First-principles data

With r2SCAN+rVV10, we obtain for KLu5Se8 (space group C2/m, #12) an average volume per atom of 27.8 Å^3/atom.
Calculations on GaNSc2Zr (space group P4/mmm, #123) with r2SCAN yield an average volume per atom of 16.9 Å^3/atom.
Calculations on Ti2NbFe9 (space group R-3m) with r2SCAN yield an average volume per atom of 13.2 Å^3/atom.
Calculations on FLiP (space group P-3m1, #164) with r2SCAN+rVV10 yield an average volume per atom of 13.8 Å^3/atom.
With r2SCAN+U+rVV10, we obtain for Cl8Mn2Pd (space group C2/m, #12) an average volume per atom of 26.0 Å^3/atom.
With r2SCAN+rVV10, we obtain for K3TmBi2S6 (space group C2/m) an average volume per atom of 26.1 Å^3/atom.
With r2SCAN, we obtain for InO4Rb2Rh (space group P-3m1, #164) an average volume per atom of 14.4 Å^3/atom.
With r2SCAN, we obtain for NaLiMgSe2 (space group P3m1) an average volume per atom of 22.3 Å^3/atom.
With r2SCAN+rVV10, we obtain for Sr6P3O2 (space group I4/mmm) an average volume per atom of 25.7 Å^3/atom.
With r2SCAN, we obtain for Mn2Zn (space group I4/mmm) an average volume per atom of 14.3 Å^3/atom.
With r2SCAN, we obtain for Mg2SiO4 (space group I-42d) an average volume per atom of 11.1 Å^3/atom. Experimentally, Mg2SiO4 (Pnma) has a volume of 10.31 Å³/atom (77 K, diffraction).
Calculations on Co3Si (space group I4/mcm, #140) with r2SCAN yield an average volume per atom of 10.6 Å^3/atom.
With r2SCAN, we obtain for In4TaTi5 (space group P4/mmm, #123) an average volume per atom of 19.0 Å^3/atom.
Calculations on InO2Sc3 (space group Pmmn, #59) with r2SCAN yield an average volume per atom of 18.0 Å^3/atom.
Calculations on AsCoMg (space group Pnma, #62) with r2SCAN yield an average volume per atom of 14.7 Å^3/atom.
With r2SCAN, we obtain for Ca3PtGa3Sn2 (space group P-62m) an average volume per atom of 22.5 Å^3/atom.
With r2SCAN, we obtain for Rb5Tl9 (space group P-62m, #189) an average volume per atom of 40.0 Å^3/atom.
With r2SCAN, we obtain for Ag2O7Se2 (space group P2_1/c, #14) an average volume per atom of 15.1 Å^3/atom.
With r2SCAN, we obtain for Cu4P3Y (space group P4/nmm, #129) an average volume per atom of 14.6 Å^3/atom.
Calculations on Fe4MnZr5 (space group P4/mmm, #123) with r2SCAN yield an average volume per atom of 16.8 Å^3/atom.
Calculations on AlFe5 (space group Cmmm, #65) with r2SCAN yield an average volume per atom of 12.0 Å^3/atom.
Calculations on SnTeI6 (space group C2/m) with r2SCAN+rVV10 yield an average volume per atom of 40.1 Å^3/atom.
With r2SCAN+U, we obtain for Ca2FeNbO6 (space group P2_1/c, #14) an average volume per atom of 11.7 Å^3/atom.
With r2SCAN, we obtain for Ag2CuZn4 (space group C2/m, #12) an average volume per atom of 15.1 Å^3/atom.